compound, symmetry, case, method, remark, calculated energy band gap [eV], measured
MoS2, -, sheet, HSE06 hybrid DFT, -, 2.15, -
CrNiSe2, P-3m1, -0.8% uniaxial strain along [1-100], r2SCAN meta-GGA, -, 0.00, -
orthorhombic TiWGe2, "Pmm2, No. 25", -, LDA+SOC, -, 0.00, -
cubic perovskite BaZrO3, -, (110) in-plane biaxial strain of +0.8%, HSE06@PBE, -, 4.87, "unstrained BaZrO3 (Pm-3m): band gap = 5.02 eV (powder, diffuse reflectance)"
trigonal ordered SbTe0.5Se0.5, "P3m1, No. 156", -, HSEsol, "doubtful: the step to a band edge, which was taken from another method's bands, may not hold here", 0.25, -
I-AuBr, -, "+3% biaxial strain parallel to (001), zero out-of-plane strain", r2SCAN+D4, -, 2.16, -
orthorhombic tridymite (SiO2), C2221, +0.75% uniaxial strain along [100], DFT (PBE), -, 5.45, "unstrained SiO2 (amorphous, fused silica): band gap = 9.0 eV (298 K)"
triclinic LaBN2, "P-1, No. 2", (010) in-plane biaxial strain of -3%, DFT (PBE), -, 2.12, -
monoclinic Pb6S5Se, "C2/m, No. 12", at 2 GPa, PW91, doubtful: the gap is so narrow that the bands may be crossed or inverted, 0.13, -
rhombohedral CaFe2TiO6, "R3, No. 146", -, HSE06 hybrid DFT, -, 3.29, -
Ta3FeS6, P6322, no spin, DFT (PBE), -, 0.00, "Ta3FeS6 (P6322): band gap = 0 eV (metallic, no gap)"
wurtzite GaAs, -, -, PBEsol+D3(BJ), -, 0.59, GaAs (phase not stated): band gap = 1.43 eV (near room temperature)
tetragonal Li5AgO2S, "P4/mmm, No. 123", +1.5% axial strain along [100] at fixed cross-section, DFT (PBEsol), -, 2.43, -
trigonal LaYO3, "P3m1, No. 156", -, B3LYP, -, 5.97, -
rhombohedral Al2CS, "R3m, No. 160", uniaxial [11-20] strain of +1%, GLLB-SC, -, 1.92, -
L12 PdCu3, Pm-3m, +2% biaxial strain in the (111) plane, r2SCAN meta-GGA, -, 0.00, "unstrained PdCu3 (Fm-3m): band gap = 0 eV (a metal, no gap)"
tetragonal ordered Mg0.5Cd0.25Zn0.25O, "P4/mmm, No. 123", -, DFT-LDA, doubtful: the gap is so narrow that the bands may be crossed or inverted, 0.14, -
orthorhombic VMo3P4, "Pmm2, No. 25", -, LAK, -, 0.00, -
HgZnS2, P3m1, +0.8% biaxial strain in the (0001) plane, PBE0@PBE, -, 1.97, -
gamma-MoC, P-6m2, on the lattice of MoN, LAK, -, 0.00, "unstrained MoC (NaCl type, Fm-3m): band gap = 0 eV (a metal, no gap)"
tetragonal TiNb3CN3, "P4/mmm, No. 123", (001) in-plane biaxial strain of -2%, DFT (PBEsol), -, 0.00, -
trigonal ordered Cd0.5Zn0.5Se0.5Te0.5, "P3m1, No. 156", (0001) in-plane biaxial strain of -1%, WC, -, 0.00, -
monoclinic SnCl4, "P2/c, No. 13", -, PBE0, -, 4.35, -
cubic CaCd, "Pm-3m, No. 221", constrained to the SrCd lattice, RPBE, -, 0.00, -
cubic In2Ge2O7, -, (001) in-plane biaxial strain of +2.4%, GLLB-SC, -, 2.71, unstrained In2Ge2O7 (C2/m): band gap = 4.43 eV
monoclinic InYAl4N6, "Cm, No. 8", -, DFT (PBE), -, 2.25, -
LaScAl2O6, Fm-3m, -, GW (G₀W₀@PBE), -, 3.32, -
orthorhombic Y3Ga8, "Immm, No. 71", constrained to the Ca3Ga8 lattice, DFT (PBEsol), -, 0.00, -
monoclinic ZrNb5, "P2/m, No. 10", +1.5% axial strain along [010] at fixed cross-section, PBE+SOC, -, 0.00, -
monoclinic TiSn3S6Se2, "Cm, No. 8", -, DFT (PBEsol), -, 0.15, -
orthorhombic Al6PAs3Sb2, "Pmm2, No. 25", -, DFT-LDA, -, 0.76, -
monoclinic YSc3Al2N6, "Cm, No. 8", -, DFT-LDA, -, 0.53, -